Simulation summary

We ran PET-OMat-S (machine-learned potential) on IrPtCu2Al4 (Cmm2) (remark: without LO-TO splitting) and found that its highest phonon wavenumber at q = 0 (without LO–TO splitting) is 450 cm^-1.
When rhombohedral HgMg₃S₂Te₂ (R3m) is calculated with PET-OMat-S (machine-learned potential) (remark: without LO-TO splitting), the highest phonon wavenumber at q = 0 (without LO–TO splitting) is 351 cm^-1.
When cubic SrLu₂S₄ (Fd3̄m) is calculated with MACE-MPA-0 (machine-learned potential) (remark: without LO-TO splitting), the highest phonon wavenumber at q = 0 (without LO–TO splitting) is 322 cm^-1.
We ran PBEsol on monoclinic CsKAg₂O₄ (C2) (-3% biaxial strain parallel to (001), zero out-of-plane strain) (remark: without LO-TO splitting) and found that its highest phonon wavenumber at q = 0 (without LO–TO splitting) is 595 cm^-1.
We ran PBEsol on Ni4NbV3 (I4/mmm) (remark: without LO-TO splitting) and found that its highest phonon wavenumber at q = 0 (without LO–TO splitting) is 331 cm^-1.
When trigonal SnSiC (P3̄m1) (at the lattice parameters of GeSiC) is calculated with HSE06 (remark: without LO-TO splitting), the highest phonon wavenumber at q = 0 (without LO–TO splitting) is 1036 cm^-1.
We ran PBEsol on tetragonal BaBiO₂I (I4mm) (under +4.5% shear between [100] and [001]) (remark: without LO-TO splitting) and found that its highest phonon wavenumber at q = 0 (without LO–TO splitting) is 395 cm^-1.
We ran r2SCAN on monoclinic SnSi₄Ge₂C (Cm) (-1.5% equibiaxial strain in (001)) (remark: without LO-TO splitting) and found that its highest phonon wavenumber at q = 0 (without LO–TO splitting) is 736 cm^-1.
We ran r2SCAN on cubic Ba₂ZnSeO₆ (Fm3̄m) (+1.2% equibiaxial strain in (001)) (remark: without LO-TO splitting) and found that its highest phonon wavenumber at q = 0 (without LO–TO splitting) is 637 cm^-1.
We ran r2SCAN on tetragonal Ga₂AlSb₃ (I4̄m2) (+1.2% [100] uniaxial strain) (remark: without LO-TO splitting) and found that its highest phonon wavenumber at q = 0 (without LO–TO splitting) is 331 cm^-1.
We ran r2SCAN on CoPd5 (P-62m) (remark: doubtful: the run may have ended in a false, metastable or unconverged electronic or spin state; without LO-TO splitting) and found that its highest phonon wavenumber at q = 0 (without LO–TO splitting) is 191 cm^-1.
When cubic K₂TaBiO₆ (Fm3̄m) is calculated with r2SCAN (remark: without LO-TO splitting), the highest phonon wavenumber at q = 0 (without LO–TO splitting) is 839 cm^-1.
Measurements on SiP (Cmc21) at ambient pressure find a highest zone-centre phonon of 554 cm⁻¹ (polarised Raman). When rhombohedral SiP (R3̄m) (at 4.5 gigapascals) is calculated with PBEsol+D3(BJ) (remark: without LO-TO splitting), the highest phonon wavenumber at q = 0 (without LO–TO splitting) is 571 cm^-1.
We ran HSE06 on trigonal Al₂PAs (P3m1) (at the lattice parameters of Ga₂PAs) (remark: without LO-TO splitting) and found that its highest phonon wavenumber at q = 0 (without LO–TO splitting) is 471 cm^-1.
When WMoIrCo (Pmmm) (on the lattice of WMoIrPt) is calculated with SevenNet-l3i5 (machine-learned potential) (remark: without LO-TO splitting), the highest phonon wavenumber at q = 0 (without LO–TO splitting) is 146 cm^-1.
We ran r2SCAN on In4Al2NSb5 (Pm) (remark: without LO-TO splitting) and found that its highest phonon wavenumber at q = 0 (without LO–TO splitting) is 480 cm^-1.